Simulation summary

DFT-PBE run on ordered Mg0.25Zn0.5Hg0.25Se (Pmm2), under biaxial strain of -1% in the (001) plane finished: frequency of the lowest Γ-point optical mode (negative values denote imaginary frequencies) = 28.68 1/cm
rigid-ion Morse (force field) run on titania (TiO2) (P3221) finished: frequency of the lowest Γ-point optical mode (negative values denote imaginary frequencies) = 24.53 1/cm
PBE+D4 run on ordered CdSe0.5Te0.5 (P-4m2) finished: frequency of the lowest Γ-point optical mode (negative values denote imaginary frequencies) = 33.53 1/cm
DFT-PBE run on ordered In0.5Ga0.5P0.5As0.5 (P3m1) finished: frequency of the lowest Γ-point optical mode (negative values denote imaginary frequencies) = 53.47 1/cm
SevenNet-l3i5 (machine-learned potential) run on Ti3Bi (P63/mmc) finished: frequency of the lowest Γ-point optical mode (negative values denote imaginary frequencies) = 64.95 1/cm
PET-OMat-S (machine-learned potential) run on PbHgSSe (Pmm2) finished: frequency of the lowest Γ-point optical mode (negative values denote imaginary frequencies) = 23.40 1/cm
MACE-MPA-0 (machine-learned potential) run on Hf4VC5 (I4/mmm) finished: frequency of the lowest Γ-point optical mode (negative values denote imaginary frequencies) = -89.89 1/cm
PBE+D2 run on aluminium nitride (AlN) (Fm-3m), (111) in-plane biaxial strain of +1.6%, no out-of-plane cell relaxation finished: frequency of the lowest Γ-point optical mode (negative values denote imaginary frequencies) = 418.3 1/cm
PET-MAD-S 1.6 (machine-learned potential) run on LiAgH3 (R3c) finished: frequency of the lowest Γ-point optical mode (negative values denote imaginary frequencies) = 144.7 1/cm
DFT-PBEsol run on SnSi11 (P-4m2), (001) in-plane biaxial strain of +3%, no out-of-plane cell relaxation finished: frequency of the lowest Γ-point optical mode (negative values denote imaginary frequencies) = 66.86 1/cm
SevenNet-0 (machine-learned potential) run on tungsten trisulphide (WS3) (Pm-3m), (001) in-plane biaxial strain of +4.5%, no out-of-plane cell relaxation finished: frequency of the lowest Γ-point optical mode (negative values denote imaginary frequencies) = -279.1 1/cm
MACE-MPA-0 (machine-learned potential) run on Sc3AlO6 (Cm) finished: frequency of the lowest Γ-point optical mode (negative values denote imaginary frequencies) = -59.17 1/cm
DFT-PBE run on ordered Mg0.5Zn0.5O (Cmmm) finished: frequency of the lowest Γ-point optical mode (negative values denote imaginary frequencies) = 71.78 1/cm
PET-OMat-S (machine-learned potential) run on Fe3CoNi3 (Cm) finished: frequency of the lowest Γ-point optical mode (negative values denote imaginary frequencies) = 140.5 1/cm
DFT (LDA) run on boron nitride (BN) (P-6m2), under biaxial strain of +1% in the (0001) plane finished: frequency of the lowest Γ-point optical mode (negative values denote imaginary frequencies) = 44.35 1/cm
DFT-PBE run on ZrSn3S8 (R-3m) finished: frequency of the lowest Γ-point optical mode (negative values denote imaginary frequencies) = -25.83 1/cm
DFT (r2SCAN) run on hexagonal Ag2O (P-3m1) finished: frequency of the lowest Γ-point optical mode (negative values denote imaginary frequencies) = 127.4 1/cm
DFT (LDA) run on rutile germanium oxide (P42/mnm), uniaxial ε_[001] = +2%, ε⊥ = 0 finished: frequency of the lowest Γ-point optical mode (negative values denote imaginary frequencies) = 156.4 1/cm
DFT-PBE run on ordered In0.4Ga0.4Al0.2Sb (Imm2) finished: frequency of the lowest Γ-point optical mode (negative values denote imaginary frequencies) = 36.50 1/cm
SevenNet-l3i5 (machine-learned potential) run on Ni3Zn (Pm-3m) finished: frequency of the lowest Γ-point optical mode (negative values denote imaginary frequencies) = 170.7 1/cm
MACE-MPA-0+D3(BJ) (machine-learned potential) run on FeSi-type cobalt monosilicide, under +3% shear between [001] and [110] finished: frequency of the lowest Γ-point optical mode (negative values denote imaginary frequencies) = 196.4 1/cm
DFT-PBEsol run on Sn3P4 (P63/m) finished: frequency of the lowest Γ-point optical mode (negative values denote imaginary frequencies) = -150.2 1/cm
DFT-PBE run on Ga5AlP6 (P3m1) finished: frequency of the lowest Γ-point optical mode (negative values denote imaginary frequencies) = 49.06 1/cm, average ε∞ = 9.979
DFT (r2SCAN) run on cobalt metal (Co) (Fd-3m) finished: frequency of the lowest Γ-point optical mode (negative values denote imaginary frequencies) = -45.75 1/cm
rev-vdW-DF2 run on lonsdaleite germanium finished: frequency of the lowest Γ-point optical mode (negative values denote imaginary frequencies) = 47.01 1/cm
DFT (r2SCAN) run on hexagonal YAlO3 (P63/mmc) finished: frequency of the lowest Γ-point optical mode (negative values denote imaginary frequencies) = 115.9 1/cm, average ε∞ = 3.545, polarization-averaged long-wavelength refractive index = 1.883, signed birefringence (nε − nω) = -0.048; vs experiment: YAlO3 (Pnma): size of the birefringence = 0.017 (single crystal, at 589 nm); YAlO3 (orthorhombic distorted perovskite (Pbnm), Pnma): electronic permittivity = 3.677 (single crystal, along a, 300 K, spectroscopic ellipsometry); YAlO3 (perovskite): refractive index = 1.94 (emission peak 347 nm)
PET-MAD-S 1.6 (machine-learned potential) run on GeCSi10 (Cm), +3.38% shear strain between [010] and [001] finished: frequency of the lowest Γ-point optical mode (negative values denote imaginary frequencies) = 115.7 1/cm
DFT-PBEsol run on SrZn2N2 (P-3m1) finished: frequency of the lowest Γ-point optical mode (negative values denote imaginary frequencies) = 128.8 1/cm
DFT (LDA) run on MoMn2Si (Fm-3m) finished: frequency of the lowest Γ-point optical mode (negative values denote imaginary frequencies) = 221.3 1/cm
DFT-PBE run on BaBe3O4 (P-62c) finished: frequency of the lowest Γ-point optical mode (negative values denote imaginary frequencies) = 88.15 1/cm, average ε∞ = 3.349, polarization-averaged long-wavelength refractive index = 1.830, signed birefringence (nε − nω) = 0.022
PET-MAD-S 1.6+D3(BJ) (machine-learned potential) run on ordered ZnSe0.5Te0.5 (P-4m2) finished: frequency of the lowest Γ-point optical mode (negative values denote imaginary frequencies) = 67.39 1/cm
revPBE+D3(BJ) run on LiBSe2 (P3m1), under biaxial strain of +3% in the (0001) plane finished: frequency of the lowest Γ-point optical mode (negative values denote imaginary frequencies) = 40.89 1/cm